Rh2CoAl4 [P4/mmm] by r2SCAN meta-GGA -> average volume per atom 14 Å³ per atom
AlBr12In3 [C2], (100) plane strained biaxially by +1.6% by GAM -> calculated band gap 2.6 eV
cotunnite-type CdF2, (010) plane strained biaxially by +2% by SevenNet-l3i5+D3(BJ) (machine-learned potential) -> average volume per atom 13 Å³ per atom [lab value: unstrained CdF2 (Fm-3m): volume 13.03 Å³/atom (diffraction)]
SnTe4W [Cm] by rVV10 -> density of states N(E) averaged over approximately EF ± 0.2 eV 0.565 states/eV per atom
B4Co2CrMg [Pmmm] by DFT (PBEsol) -> lowest q = 0 optical phonon frequency ν_opt (minus sign if imaginary) 142.9 cm-1
FeCo [R-3m], on the lattice of FePt by r2SCAN meta-GGA -> total magnetic moment per atom 2.5 μ_B/atom [lab value: unstrained FeCo (CuZn type, Pm-3m): saturation moment per atom 2.35 μB (0 K, ordered state)]
PbLaAgSe3 [P21/m], on the lattice of BaLaAgSe3 by DFT (PBEsol) -> onset energy of strong light absorption (abs. coeff. 10/μm) 1.956 eV, reflectivity at 589 nm 41.45 %, RI at 589 nm 4.454, Im(ñ) at 589 nm 0.827, RI at 193 nm 1.334, Im(ñ) at 193 nm 1.737
Co4CuSc3 [R-3m] by r2SCAN meta-GGA -> average volume per atom 14 Å³ per atom